rhombohedral SnPbSeTe in R3m, (11-20) face, 6.7 Å slab | PBE0@PBE | calculated direct band gap: 1.808 eV
tetragonal In2PAs in I-42d, (1 1 0) face, 8.6 Å slab | r2SCAN | calculated direct band gap: 1.381 eV
hexagonal germanium oxide, (0001) face, 5.7 Å slab | PBEsol | calculated direct band gap: 1.950 eV; vs experiment: bulk GeO2 (hexagonal, quartz type, P3121): band gap = 6.6 eV
3C-carborundum, (1 1 0) face, 7.7 Å slab, dangling bonds saturated with H | LDA | calculated direct band gap: 2.144 eV; vs experiment: bulk SiC (cubic, F-43m): smallest direct gap = 6.0 eV (300 K)
trigonal indium gallium selenide (InGaSe2) in P-3m1, 2D sheet, layer count 3 | HSE06@PBE | calculated direct band gap: 1.508 eV
4H-tin(IV) sulfide in P63mc, 2D sheet, layer count 4 | HSE06@PBE | calculated direct band gap: 2.318 eV; vs experiment: bulk SnS2 (CdI2 type (C6), P-3m1): smallest direct gap = 2.88 eV (direct transition, optical absorption)
CuPt-ordered In2AsSb, (11-20) face, 8.9 Å slab | PBEsol | calculated direct band gap: 0.732 eV; vs experiment: InAs0.50Sb0.50 (alloy, zinc blende, F-43m): band gap = 0.11 eV (film, 5 K, magneto-infrared transmission)
monoclinic hafnium tin oxide (HfSnO4) in P21/c, (0 1 0) face, 7.2 Å slab | PBE | calculated direct band gap: 2.359 eV
Al6AsP2Sb3 in Cm, (010) surface, 18.6 Å film | PBEsol | calculated direct band gap: 0.838 eV
orthorhombic BiSrO2Cl in Cmcm | PBE0 | calculated direct band gap: 5.328 eV; vs experiment: band gap = 3.5 eV (powder)
perovskite MgGeO3 in Pnma, (100) surface, 5.1 Å film | HSE06@PBE | calculated direct band gap: 3.905 eV; vs experiment: bulk MgGeO3 (Pbca): optical gap = 5.68 eV (polycrystal, 295 K, diffuse reflectance)
In2AlPAs2 in Imm2, (010) surface, 6.2 Å film | PBEsol | calculated direct band gap: 0.902 eV
rhombohedral In2SeS in R3m, 2D sheet, layer count 4 | HSE06@PBE | calculated direct band gap: 1.345 eV
monoclinic indium aluminum gallium sulfide (InAlGa2S6) in Cm, (0 1 0) face, 3.7 Å slab | PW91 | calculated direct band gap: 1.517 eV
trigonal gallium aluminum nitride (GaAlN2) in P3m1, (11-20) face, 9.4 Å slab | PBE | calculated direct band gap: 2.390 eV
zincblende SiGe, (1 1 0) face, 3.9 Å slab, dangling bonds saturated with H | HSEsol | calculated direct band gap: 2.851 eV